DFT results

* Ge2TeSe6 (space group C2/m): rVV10 volume 25.4 Å³/atom
* VIrSn (space group F-43m): LDA volume 17.7 Å³/atom
* Ni10SiGe (space group P-1): SevenNet-l3i5 (machine-learned potential) volume 11.0 Å³/atom
* AuCu I, -0.8% uniaxial strain along [001]: EAM (force field) volume 14.4 Å³/atom [lab value: unstrained AuCu (P4/mmm): volume = 14.39 Å³/atom (diffraction)]
* Ge5S4Te (space group C2/m): GGA-PBEsol volume 20.4 Å³/atom
* In5AlAs2Sb4 (space group P3m1): vdW-DF-cx volume 31.8 Å³/atom
* TiNb3 (space group Fm-3m): vdW-DF-cx volume 17.3 Å³/atom
* In4Se3S (space group R3m), at 1 GPa: r2SCAN+D4 volume 28.0 Å³/atom